{"formula": "BaTiF6", "sg": "R-3m", "xc": "HSE06", "calculated least direct gap [eV]": 6.85}
{"formula": "AlV2O4", "sg": "Fd-3m", "xc": "r2SCAN", "formation energy [eV/atom]": -2.8}
{"formula": "OsRu2Zr3B3", "sg": "Amm2", "xc": "r2SCAN", "density [g/cm³]": 9.68, "energy above competing phases [meV/atom]": 51, "cohesive energy [eV/atom]": 7.00, "states at Fermi level [per eV per atom]": 0.24}
{"formula": "orthorhombic MnCoSi", "sg": "Pnma", "xc": "r2SCAN", "largest atomic moment [μB]": 3.37, "magnetisation [T]": 1.28, "size of the spin polarisation at Fermi level [%]": 5, "lead of parallel spins over the best other order [meV per magnetic atom]": 78, "measured": "ordered moment 2.2 μB (powder, for Mn, neutron diffraction)"}
{"formula": "ordered Li3In0.25Al0.75Sb2 (102)", "sg": "P-4", "xc": "r2SCAN+rVV10", "surface energy [J/m2]": 0.6}
{"formula": "ordered MgSn0.5Si0.5P2", "sg": "P1", "xc": "HSE06", "calculated band gap [eV]": 2.3}
{"formula": "NaGaGe2Se6", "sg": "Cc", "xc": "HSE06", "calculated band gap [eV]": 2.3}
{"formula": "ThSr4B10C10", "sg": "P4/m", "xc": "PBEsol", "shear modulus [GPa]": 108, "Young's modulus [GPa]": 262}
{"formula": "AcInO3", "sg": "Pnma", "xc": "r2SCAN", "density [g/cm³]": 8.79, "energy above competing phases [meV/atom]": -63, "cohesive energy [eV/atom]": 5.68}
{"formula": "Cs3CO3Cl", "sg": "R-3c", "xc": "r2SCAN+rVV10", "calculated band gap [eV]": 4.0}
{"formula": "ordered Ti5Ge1.5Si1.5", "sg": "P-62m", "xc": "r2SCAN", "density [g/cm³]": 5.17, "energy above competing phases [meV/atom]": 2, "cohesive energy [eV/atom]": 5.30, "states at Fermi level [per eV per atom]": 0.51}
{"formula": "ZrIn3Sc2CuNa4S12 (001)", "sg": "C2/m", "xc": "r2SCAN+rVV10", "surface energy [J/m2]": 0.4}